Simulation summary

With rev-vdW-DF2, we obtain for Sc2Ge2Te5 in P-3m1, trigonal (+3% (0001) biaxial strain) an atomic volume of 30 Å^3/atom. Calculations on β-germanium nitride with r2SCAN yield an atomic volume of 12 Å^3/atom. Calculations on half-Heusler TmNiBi with PET-OMat-S (machine-learned potential) yield an atomic volume of 22 Å^3/atom. With PBE+D3, we obtain for smithsonite (zinc carbonate) an atomic volume of 10 Å^3/atom. Experimentally, it has a volume of 9.39 Å³/atom (diffraction). Calculations on Co2PCl in P3m1 with PET-OMat-S (machine-learned potential) yield an atomic volume of 15 Å^3/atom. Calculations on H3Cu2O3Cl in R-3m, rhombohedral (+2.4% (10-10) biaxial strain) with MACE-MPA-0 (machine-learned potential) yield an atomic volume of 11 Å^3/atom. Experimentally, unstrained H3Cu2O3Cl (R-3m) has a volume of 10.50 Å³/atom (diffraction). With PET-OMAD-S (machine-learned potential), we obtain for TiVGe2Si2 in F222, orthorhombic ([100] axis strained uniaxially by -1.6%) an atomic volume of 14 Å^3/atom. Calculations on PdNiGeSi in Pmc21, orthorhombic (+1% (001) biaxial strain) with PET-MAD-S 1.6 (machine-learned potential) yield an atomic volume of 14 Å^3/atom.